Simulation summary

| compound | symmetry | system | method | V/N [Å3/atom] | measured |
|---|---|---|---|---|---|
| Co4FeV3 | I4/mmm, No. 139 | - | MACE-MPA-0 (machine-learned potential) | 11.4 | - |
| Cu3TiZr2 | P4/mmm, No. 123 | - | PBEsol | 15.8 | - |
| InK3F6 | I4/m, No. 87 | - | PET-MAD-S 1.6+D3(BJ) (machine-learned potential) | 17.5 | InK3F6 (Fd-3): volume = 17.36 Å³/atom (diffraction) |
| Al5NiMn4 | P4/mmm, No. 123 | - | PET-OMat-S (machine-learned potential) | 13.0 | - |
| MnLiTl2H6 | P-3m1, No. 164 | - | PBEsol | 11.6 | - |
| W3CrO12 | Cm | at 5 GPa | r2SCAN | 13.3 | - |
| Mo2VSi3C6 | P3m1, No. 156 | - | r2SCAN | 11.4 | - |
| Pb2NiSr | Cmcm, No. 63 | - | r2SCAN | 26.7 | - |
| InPd6Ge | Fmmm, No. 69 | - | SevenNet-0 (machine-learned potential) | 16.0 | - |
| Ru2Cr | C2/m, No. 12 | - | r2SCAN | 12.9 | - |
| Ti4InN2S | P-6m2 | - | HSE06 | 13.1 | - |
| Ti2Nb3Se7Te3 | P3m1, No. 156 | - | r2SCAN+rVV10 | 23.7 | - |
| W5Ta | P4/mmm | -1% biaxial strain in the (001) plane | r2SCAN | 16.1 | - |
| In2Cu9Ge | P4/mmm, No. 123 | (110) plane strained biaxially by -1% | r2SCAN+SOC | 13.2 | - |
| ZnCu2Pd6 | Fmmm, No. 69 | - | r2SCAN+rVV10 | 13.8 | - |
| AuCs5Cl4 | C2/m, No. 12 | - | PBEsol | 41.8 | - |